DFT results

Tm2O2Te (P-3m1) by DFT-PBEsol => electronic density of states near the Fermi level (within about 0.2 eV) 3.141 states/eV per atom, spin polarization around the Fermi energy -94.70 %, maximum spin magnetic moment on a single atom 1.599 μ_B
SrPbBi2 (P4/mmm) by TM => electronic density of states near the Fermi level (within about 0.2 eV) 0.585 states/eV per atom, average vF 6.980 10⁵ m/s
LaNiAl (P-6m2) by optB88-vdW => heat of formation -0.42 eV atom⁻¹
TiWCo5RuAl4 (Pmmm) by DFT-PBEsol => theoretical electronic band gap 0.00 eV
TaAs2 (C2/m), (001)-plane biaxial strain: -2% by DFT-PBEsol => theoretical electronic band gap 0.00 eV
Y4CGa2 (I4/mmm) by r2SCAN+D3(BJ)-ATM => average volume per atom 23.8 Å³/atom
Ti3Si5C8 (P3m1), (11-20)-plane biaxial strain: +2% by DFT-r2SCAN => strain energy per atom 11.98 meV atom⁻¹, direction-averaged in-plane stress σip (positive for tension) 8.401 GPa
TaTiNbMo5 (I4mm) by DFT-PBEsol => heat of formation -0.13 eV atom⁻¹
C10H4N2S2 (P-1) by DFT (LDA) => electron band mass 2.24 m_0
CsLuZnF6 (P312), constrained to the CsScZnF6 lattice by DFT-PBEsol => theoretical Eg^dir 5.312 eV
B19 WIr by DFT-PBEsol => electronic density of states near the Fermi level (within about 0.2 eV) 0.607 states/eV per atom, average vF 5.903 10⁵ m/s, Voigt–Reuss–Hill shear modulus 205.5 GPa, E_Hill 518.7 GPa, Poisson's ratio (Voigt–Reuss–Hill average) 0.262, longitudinal wave speed cL in a polycrystal 5.481 km/s
Mn3Si (Pm-3n) by DFT-HSE06 (remark: doubtful) => electronic density of states near the Fermi level (within about 0.2 eV) 0.398 states/eV per atom, Voigt–Reuss–Hill shear modulus 62.87 GPa, E_Hill 143.1 GPa, second-order elastic constant C11 189.2 GPa, second-order elastic constant C12 4.23 GPa, second-order elastic constant C44 48.34 GPa
Fe2GaC (P-6m2), -3% biaxial strain in the (10-10) plane by PET-OMat-S (machine-learned potential) => average volume per atom 10.4 Å³/atom
K2PbMnV2O8 (P-3m1) by DFT-PBEsol => net magnetic moment μ 0.36 Bohr magnetons per atom
LaOs2Zn2C (P4/mmm) by HSE12 => lowest q = 0 optical phonon frequency ν_opt (minus sign if imaginary) 101.7 cm^-1
SrAg6F8 (R-3) by DFT-r2SCAN => density ρ 6.282 g/cm^3, average nearest-neighbor distance 2.267 Å
ReMn2Ga (Fm-3m) by BEEF-vdW (remark: without LO-TO splitting) => top zone-centre optical mode 303 cm^-1
Pb3BeS4 (P4/mmm) by DFT-r2SCAN => density ρ 6.352 g/cm^3, average nearest-neighbor distance 2.486 Å, lattice parameter a 4.124 Å, lattice constant c 11.66 Å, average distance from the Be site to its 6 nearest neighbors 2.646 Å
MgNiGaO4 (Imma), (100)-plane biaxial strain: +1% by DFT-r2SCAN => net magnetic moment μ 0.14 Bohr magnetons per atom
VAu5As (P4/mmm), constrained to the VPd5As lattice by DFT-HSE06 => theoretical electronic band gap 0.00 eV
Sr2CuN2O8 (C2/m) by PBEsol0 => theoretical electronic band gap 3.91 eV
MgLuNi4 (F-43m) by DFT (LDA) => electronic density of states near the Fermi level (within about 0.2 eV) 0.805 states/eV per atom
CH6F6N3As (R-3m), constrained to the CH6F6N3P lattice by HSE06+D3 => average nearest-neighbor distance 1.326 Å, average distance from the As site to its 6 nearest neighbors 1.739 Å
orthorhombic SiS2 by r2SCAN+D4 => median optical transition energy 7.971 eV
BC8 Ge by DFT-PBEsol => average volume per atom 21.0 Å³/atom [experiment: Ge (Fd-3m): volume = 22.63 Å³/atom (298 K, diffraction)]
HfNbGaC (P-6m2) by PET-OMat-S (machine-learned potential) => lowest q = 0 optical phonon frequency ν_opt (minus sign if imaginary) 62.24 cm^-1
Nb2Mn3Au (P63/mmc) by DFT-PBEsol => average volume per atom 13.8 Å³/atom
CO2 (P42/mnm), at 1 GPa by DD-RSH-CAM => theoretical Eg^dir 12.74 eV
PtVGeSi (P4mm) by DFT-r2SCAN => electronic density of states near the Fermi level (within about 0.2 eV) 0.629 states/eV per atom
coesite (SiO2), (100)-plane biaxial strain: +2% by DFT-r2SCAN => strong-absorption onset (α = 10 μm⁻¹) 8.272 eV, spectral reflectance at 589 nm 5.021 %, refractive index n (λ = 589 nm) 1.578, extinction coefficient at 589 nm 0.000, refractive index n (λ = 193 nm) 1.723, extinction coefficient at 193 nm 0.000 [experiment: unstrained SiO2 (moganite, C2/c): refractive index = 1.52 (at 589 nm, mean index)]
BaPdO3 (P63mc) by DFT-HSE06 => heat of formation -1.46 eV atom⁻¹
SrRu2Ga2 (I4/mmm) by DFT-r2SCAN => electronic density of states near the Fermi level (within about 0.2 eV) 1.020 states/eV per atom